r2SCAN+D4 run on tetragonal BiOBr (P4/nmm), +0.75% uniaxial strain along [100] finished: atomic volume = 21 A^3/atom [experiment: unstrained BiOBr (P4/nmm): volume 20.64 Å³/atom (diffraction)]
MACE-MPA-0 (machine-learned potential) run on potassium lanthanum neodymium oxide (K₂LaNdO₄) (I4̄m2, #119) (remark: without LO-TO splitting) finished: highest phonon wavenumber at q = 0 (without LO–TO splitting) = 399 1/cm
mBJ run on lead titanium tin oxide (PbTi₂SnO₆) (P4/mmm, #123) finished: theoretical band gap = 1.4 eV
DFT-PBEsol run on hafnium cobalt ruthenium silicide (Hf₂CoRu₂Si₄) (Imm2, #44) finished: atomic volume = 15 A^3/atom
HSE06@PBE run on cadmoselite (cadmium selenide), -1% strain applied along the [0001] axis finished: theoretical band gap = 1.3 eV [experiment: unstrained CdSe (hexagonal, P63mc): band gap 1.74 eV]
PBE+U run on calcium nickel iridium oxide (Ca₃NiIrO₆) (R3̄c, #167) finished: atomic volume = 12 A^3/atom
DFT-PBEsol run on scandium tantalate (ScTaO₄) (P4̄m2, #115) finished: atomic volume = 10 A^3/atom
DFT-PBEsol run on Mg₂CeLa intermetallic (Fm3̄m, #225), ε_biax = -0.5% in the (001) plane (remark: doubtful) finished: electronic DOS in a window of about ±0.2 eV centered on the Fermi energy = 2.595 states/eV per atom, spin polarisation near the Fermi level = 58.31 %
AM05 run on silver copper chloride (AgCuCl₂) (R3m, #160), at 1.5 GPa finished: atomic volume = 21 A^3/atom
PET-OMat-S+D3(BJ) (machine-learned potential) run on SnGa2O4 (Ama2) finished: atomic volume = 15 A^3/atom
DFT (LDA) run on CdCl2-type NiCl2 (R-3m) finished: enthalpy of formation = -0.8 eV per atom [experiment: formation enthalpy -305.33 kJ/mol (298.15 K)]
DFT-PBE run on Pb₄S₄SeSn₂Te (Amm2, #38), ε_biax = -0.5% in the (001) plane finished: maximum first-shell bond length around selenium = 3.103 Å, out-of-plane strain ε_⊥ for the (001) orientation = 0.648 %
DFT-PBE run on ZrNiAl intermetallic (P6̄2m, #189), biaxially strained by +2% in the (112̄0) plane, cell otherwise fixed finished: electronic DOS in a window of about ±0.2 eV centered on the Fermi energy = 0.572 states/eV per atom, energy relative to the unstrained structure = 11.68 meV atom⁻¹, mean biaxial stress (tension positive) = 5.629 GPa
DFT-PBEsol run on scandium gallium oxide (ScGaO₃) (P6₃/mmc, #194), ε_biax = -1% in the (0001) plane finished: reciprocal of the direction-averaged inverse hole effective mass = 1.099 m_e, energy relative to the unstrained structure = 2.381 meV atom⁻¹, mean biaxial stress (tension positive) = -3.298 GPa
DFT-PBE run on C₂MoSi (P4̄m2, #115) finished: min. optical phonon freq. at Γ (imag. as negative) = 202.1 1/cm
DFT-PBEsol run on hafnium zirconium titanium oxide (HfZrTi₂O₈) (Cmm2, #35), +1% strain applied along the [100] axis (remark: without LO-TO splitting) finished: highest phonon wavenumber at q = 0 (without LO–TO splitting) = 779 1/cm
hybrid DFT (HSE06) run on TiMoS2Se2 (Pm) finished: theoretical band gap = 0.0 eV
DFT-PBE run on barium mercury lead selenide (BaHgPbSe₃) (P6̄, #174), at 2 GPa finished: atomic volume = 32 A^3/atom
BLYP run on RhCuAl2 (P4mm) finished: electronic DOS in a window of about ±0.2 eV centered on the Fermi energy = 0.453 states/eV per atom, mean Fermi velocity ⟨v_F⟩ = 4.963 10⁵ m/s
MACE-MPA-0 (machine-learned potential) run on La2GaAlO6 (P4/mmm) (remark: without LO-TO splitting) finished: highest phonon wavenumber at q = 0 (without LO–TO splitting) = 649 1/cm
AM05 run on rutile MoO2 (P42/mnm) finished: electronic DOS in a window of about ±0.2 eV centered on the Fermi energy = 0.667 states/eV per atom, spin polarisation near the Fermi level = 30.20 %, maximum local spin moment = 0.961 μB
DFT-PBE run on GeSiTiZr (Pmmm, #47) finished: electronic DOS in a window of about ±0.2 eV centered on the Fermi energy = 0.531 states/eV per atom, mean Fermi velocity ⟨v_F⟩ = 3.507 10⁵ m/s
PET-OMat-S (machine-learned potential) run on CSi₇ (P3m1, #156) finished: atomic volume = 18 A^3/atom
PET-OMat-S (machine-learned potential) run on O₄SiSn (C2, #5) finished: atomic volume = 19 A^3/atom